Zn<sub>3</sub>Al<sub>5</sub> (Cmmm); LDA; volume: 15 Å³ per atom
C2InSc4Si (P-6m2); HSE12s; volume: 17 Å³ per atom
InAl<sub>5</sub>P<sub>4</sub>As<sub>2</sub> (P3m1); HSE06; volume: 22 Å³ per atom
trigonal elemental selenium (P3<sub>1</sub>21); optB88-vdW (remark: doubtful: it relaxed to a cell whose proportions differ from the given one's by over 8%); volume: 27 Å³ per atom [measured: volume = 27.26 Å³/atom (diffraction)]
CuAu-ordered copper aluminum selenide, +1.6% strain applied along the [110] axis; sX-LDA; volume: 21 Å³ per atom [measured: unstrained CuAlSe2 (I-42d): volume = 21.54 Å³/atom (diffraction)]
GaBNP (P3m1), under an applied pressure of 8 GPa; PBEsol; volume: 11 Å³ per atom
WRh<sub>4</sub>Al<sub>3</sub> (P4/mmm); HSE12+SOC; volume: 13 Å³ per atom
LuCoSi (P4/nmm); HISS; volume: 16 Å³ per atom
CsNaZn<sub>2</sub>Sb<sub>2</sub> (P-3m1); HSE06; volume: 31 Å³ per atom
MgYAuGa (F-43m); TM; volume: 20 Å³ per atom
HfZrTaN<sub>3</sub> (C2/c); vdW-DF3-opt2; volume: 11 Å³ per atom
BaO2 (I41/amd); MACE-MPA-0 (machine-learned potential); volume: 30 Å³ per atom [measured: BaO2 (I4/mmm): volume = 16.33 Å³/atom (diffraction)]